DFT results

| formula | symmetry | system | experimental value | theory | volume [Å³ per atom] |
|---|---|---|---|---|---|
| MgHf2ZnAl8 | Pmm2 | - | - | r²SCAN | 16.7 |
| Mo6N39Ti30W | P1 | - | - | r²SCAN | 9.7 |
| CdLi2Se4Sn | I-42m | - | CdLi2Se4Sn (Pna21): volume 25.80 Å³/atom (293 K, diffraction) | r²SCAN+rVV10 | 25.6 |
| CoO | R-3m | - | CoO (Fm-3m): volume 9.65 Å³/atom (diffraction) | r²SCAN | 9.8 |
| Fe3NiO8Zn2 | C2/m | - | - | r²SCAN+U | 10.6 |
| C12F9Hf8Zr8 | P-3m1 | - | - | r²SCAN | 12.9 |
| CsV8MoSn6Sb5 | Cmmm | - | - | r²SCAN+rVV10 | 22.9 |
| Ba2Sc2(B2O5)(BO3)2 | C2/c | - | volume 12.30 Å³/atom (diffraction) | r²SCAN | 12.2 |
| Bi2C6Ti9 | P-31m | - | - | r²SCAN | 14.1 |
| N10Si2Ta2Ti5 | P-3m1 | - | - | r²SCAN | 10.1 |
| BaBi4NiO36PbSi12Ti | P3 | - | - | r²SCAN | 13.2 |
| Ba2CsHf2O12RbTa2 | Amm2 | - | - | r²SCAN | 15.3 |
| Lu4N4Zr | C2/m | - | - | r²SCAN | 14.5 |
| AgF6GeNa | P-31c | - | - | HSE06 | 14.8 |
| Cs2RbBi2Ta3O12 | P21/m | - | - | r²SCAN+rVV10 | 19.2 |
| Mg2SSe | P4/mmm | - | - | r²SCAN | 19.0 |
| Mn2Rh2Sb | P-3m1 | - | - | r²SCAN | 17.4 |
| Ce8Cu2O20Pb | I4_1/a | - | - | r²SCAN | 13.1 |
| N40RhSc8Ti31 | P4/m | NM calculation | - | r²SCAN | 9.8 |
| Al2MnNiO6 | R3 | - | - | r²SCAN+U | 9.0 |
| Si2BC2P | Cmc21 | - | - | r²SCAN+rVV10 | 10.8 |
| Al3Ca | P6_3/mmc | - | - | r²SCAN+rVV10 | 20.8 |
| Bi2NSc2 | P-3m1 | - | - | r²SCAN | 22.2 |
| Cu3La4LiO4Se4 | P-42m | - | - | r²SCAN | 18.3 |
| AgAl16O24 | C2/m | - | - | r²SCAN | 10.6 |
| AlMn3Pt4 | P4/mmm | - | - | r²SCAN | 14.7 |
| Al2C5Cd2Ti9Tl2 | R3m | - | - | r²SCAN+rVV10 | 14.8 |
| low clinoenstatite magnesium metasilicate | - | - | volume 10.39 Å³/atom (diffraction) | HSE06 | 10.5 |
| NRe2Ru | P-6m2 | - | - | r²SCAN | 11.9 |
| AuW2 | Cmme | - | - | r²SCAN | 16.4 |
| AuHf2 | P6_3/mmc | - | AuHf2 (I4/mmm): volume 20.19 Å³/atom (diffraction) | r²SCAN | 20.9 |
| Sc3V11C12 | Cm | - | - | r²SCAN | 11.1 |